First-principles data

- IrNi3Si4 [Cc]: PET-OMat-S (machine-learned potential) volume 12.8 Å³ per atom
- S4SnZr [P-4m2]: PET-MAD-S 1.6 (machine-learned potential) lowest optical phonon at the zone centre (negative if imaginary) 68.49 cm⁻¹
- ordered Al1.5Ga0.5O3 [Cm], (010) biaxial strain, ε = +1.5%: HSE06@PBE calculated smallest direct gap 5.492 eV [experiment: Al1.5Ga0.5O3 (alloy, R-3c): band gap = 7.88 eV (film, XPS energy-loss onset)]
- Hf2NbO6 [P-3m1], uniaxial strain ε = -3.6% along [0001]: PBE mean transverse strain 1.462 %